Task: estimate the HSE06 result for Na2PdO6 (R-3).
Answer: calculated smallest direct gap 1.652 eV

Q: What does PBE0@PBE give for Sr2Ca2As2O (Cmm2)?
A: The calculated smallest direct gap is 2.836 eV.

Task: estimate the HSEsol result for a sheet of As4Se4BrClI2 (+2.25% uniaxial strain along a shortest lattice vector).
Answer: calculated smallest direct gap 1.988 eV

Q: What does GW (G0W0@PBEsol) give for In2AlBN4 (#156) (at 8 GPa)?
A: The calculated smallest direct gap is 1.628 eV.

When unstrained BiSbSe2Te (tetradymite solid solution, R-3m) is measured, the band gap is 0.3 eV (77 K, scanning tunneling spectroscopy).
Task: estimate the LDA (VWN) result for BiSbSe2Te (#160) (+2.4% biaxial strain in the (0001) plane).
Answer: calculated smallest direct gap 0.208 eV

Q: What does PBE give for Mg3Cd3SeTe5 (P3m1) (+1.5% shear strain between [11-20] and [1-100])?
A: The calculated smallest direct gap is 1.125 eV.

Task: estimate the GW (G0W0@PBE) result for MgZn2SeTe2 (#156).
Answer: calculated smallest direct gap 1.316 eV

Q: What does PBEsol give for SrAl2HfO6 (#123)?
A: The calculated smallest direct gap is 2.672 eV.

Task: estimate the HSE06@PBE result for MgCd2HgSe4 (Pmm2) (+1.5% uniaxial strain along [010]).
Answer: calculated smallest direct gap 1.218 eV

Q: What does PBE give for MgHg2Zn2S5 (Imm2)?
A: The calculated smallest direct gap is 0.977 eV.

Task: estimate the HSE06 result for B5P3As2 (R3m).
Answer: calculated smallest direct gap 3.512 eV

Q: What does r²SCAN+rVV10 give for Rb2PtH4 (I4/mmm)?
A: The calculated smallest direct gap is 2.970 eV.

Q: What does PBE0 give for Rb5PH2 (#123)?
A: The calculated smallest direct gap is 1.495 eV.

As measured, TiO2 (anatase, I41/amd) has a smallest direct gap of 3.5 eV.
Q: What does SCAN give for TiO2(B) (#12)?
A: The calculated smallest direct gap is 3.338 eV.

Task: estimate the HSE06 result for ordered PbHf0.5Zr0.5O3 (#123) (on the lattice of Ba2HfZrO6).
Answer: calculated smallest direct gap 3.474 eV

Task: estimate the GW (G0W0@PBE) result for CuAu-ordered Ga0.5Al0.5N (#115).
Answer: calculated smallest direct gap 4.312 eV

Task: estimate the HSE06@PBE result for Ca3SO6 (#11).
Answer: calculated smallest direct gap 5.335 eV

Q: What does RPBE give for Na6BiSbO8 (#3) (-1.5% biaxial strain in the (100) plane)?
A: The calculated smallest direct gap is 1.429 eV.

Experiment gives MgZn2O3 (alloy, P63mc) a band gap of 3.99 eV (film, optical transmission).
Q: What does PBEsol give for MgZn2O3 (#156) (-3% biaxial strain in the (0001) plane, other dimensions held)?
A: The calculated smallest direct gap is 1.287 eV.

Q: What does HSE06@PBE give for Bi6Te5Se (#156) (+2% uniaxial strain along [1-100], other dimensions held) (remark: doubtful: the gap is so narrow that the bands may be crossed or inverted)?
A: The calculated smallest direct gap is 0.152 eV.

Task: estimate the LAK result for Ca2GaTaO6 (#87).
Answer: calculated smallest direct gap 5.153 eV

Task: estimate the LDA result for Sr2HfSnO6 (#87) (on the lattice of Sr2RuSnO6).
Answer: calculated smallest direct gap 4.670 eV

Task: estimate the PBE0@PBE result for a 2D sheet of CdSn5O6.
Answer: calculated smallest direct gap 3.086 eV

Experimentally, AlP (F-43m) has a smallest direct gap of 3.6 eV (cubic, 4.2 K, at Γ point).
Q: What does PBE give for zinc blende AlP?
A: The calculated smallest direct gap is 3.093 eV.